{"formula": "perovskite TiEuO₃", "sg": "Pm3̄m", "xc": "DFT (PBEsol)", "atomic volume [Å^3/atom]": 11.7, "observed": "volume = 11.91 Å³/atom (diffraction)"}